Calculated properties

## rhombohedral BiFeO<sub>3</sub> in R3c, No. 161, under biaxial strain of +1.5% in the (0001) plane
PBEsol results
relative change in the (0001) interplanar spacing: -1.232 %

## HfZrCN in Pm, +2% uniaxial strain along [010]
PBEsol results
volume per atom: 12.2 Å³/atom

## ordered Mg<sub>0.5</sub>Zn<sub>0.5</sub>Se in R3m, No. 160
LDA results
theoretical lowest direct band-gap energy E<sub>dir</sub>: 1.587 eV

## Mg<sub>3</sub>Co<sub>3</sub>Al<sub>7</sub> in P6<sub>3</sub>/mmc, No. 194
PBE results
volume per atom: 15.5 Å³/atom

## Al<sub>4</sub>TeSe<sub>2</sub>S in P3m1, No. 156
PBE+D3(BJ) results
ρ<sub>calc</sub>: 3.520 g/cm^3
average nearest-neighbor distance ⟨d<sub>NN</sub>⟩: 2.471 Å
lattice parameter along the a axis: 3.770 Å
c-axis length: 16.31 Å
Al-site bond length averaged over the 4 nearest neighbours: 2.498 Å

## AgYOS in Pmm2, No. 25
GW (G₀W₀@PBE) results
theoretical lowest direct band-gap energy E<sub>dir</sub>: 1.872 eV

## MnNiTe<sub>2</sub> in P-3m1, No. 164
LDA results
total magnetic moment per atom: 0.77 μB/atom

## Ba2NbSnO6 in P4/mmm
PBEsol results
volume per atom: 14.3 Å³/atom

## MoCrN in P4/nmm, No. 129
WC results
remark: doubtful: it includes the strain energy of another functional's geometry
formation energy per atom: -0.52 eV/atom

## CuO in P6<sub>3</sub>/mmc, No. 194, 2.5 GPa
PBEsol results
volume per atom: 11.7 Å³/atom
lab value: CuO (C2/c) at ambient pressure: volume = 9.85 Å³/atom (diffraction)

## Al2AsSb in P3m1
PBEsol results
remark: without LO-TO splitting
highest-frequency Γ mode without LO–TO splitting: 354 cm^-1

## Zr<sub>6</sub>TiN<sub>7</sub> in R-3m, No. 166, under biaxial strain of +1% in the (0001) plane
LDA results
density of states N(E) averaged over approximately E<sub>F</sub> ± 0.4 eV: 0.339 states/eV per atom
total energy per atom referenced to zero strain: 3.232 meV atom⁻¹
direction-averaged in-plane stress σ<sub>ip</sub> (positive for tension): 4.608 GPa

## orthorhombic tridymite (SiO<sub>2</sub>) in C222<sub>1</sub>, No. 20, under biaxial strain of +2% in the (001) plane
SCAN results
remark: doubtful
harmonic mean of the directional hole effective masses: 2.671 m_e

## PdPt<sub>3</sub>O<sub>3</sub>Te in Pm, No. 6
r²SCAN results
remark: doubtful
density of states N(E) averaged over approximately E<sub>F</sub> ± 0.2 eV: 0.173 states/eV per atom

## WO3 in Pm-3m, -1.5% uniaxial strain along [111]
PBE results
volume per atom: 13.9 Å³/atom
lab value: unstrained WO3 (P21/c): volume = 13.24 Å³/atom (diffraction)

## Ba<sub>2</sub>TiPbO<sub>6</sub> in Fm-3m, No. 225
PBEsol+U results
remark: doubtful
harmonic mean of the directional hole effective masses: 1.099 m_e

## Ga2AlBN4 in Pm
PBEsol results
theoretical bandgap: 2.48 eV

## MnZnS<sub>2</sub> in Cm, No. 8
PBEsol results
smallest first-neighbour distance of manganese: 2.296 Å
distance from Mn to its farthest first-shell neighbor: 2.369 Å

## InGa<sub>3</sub>AlSb<sub>5</sub> in Imm2, No. 44, under biaxial strain of -2.4% in the (001) plane
MACE-MPA-0 (machine-learned potential) results
volume per atom: 30.3 Å³/atom

## LiAlBr4 in P-4m2
r²SCAN+rVV10 results
harmonic mean of the directional hole effective masses: 0.757 m_e

## K<sub>3</sub>NbO<sub>8</sub> in I-42m, No. 121
HSE06@PBE results
theoretical bandgap: 5.15 eV

## Cu<sub>4</sub>Ti<sub>3</sub>Al in Im-3m, No. 229
MACE-MPA-0 (machine-learned potential) results
softest optical mode frequency at q = 0 (negative if unstable): -64.73 cm^-1

## CsCl-type CoAl
r²SCAN results
volume per atom: 11.2 Å³/atom

## K<sub>2</sub>NaCl<sub>3</sub> in P-3m1, No. 164, under biaxial strain of +1.5% in the (0001) plane
PBEsol results
softest optical mode frequency at q = 0 (negative if unstable): 75.66 cm^-1
⟨ε<sub>∞</sub>⟩: 2.441
direction-averaged n(0): 1.562
optical anisotropy Δn (n<sub>e</sub> − n<sub>o</sub>): 0.000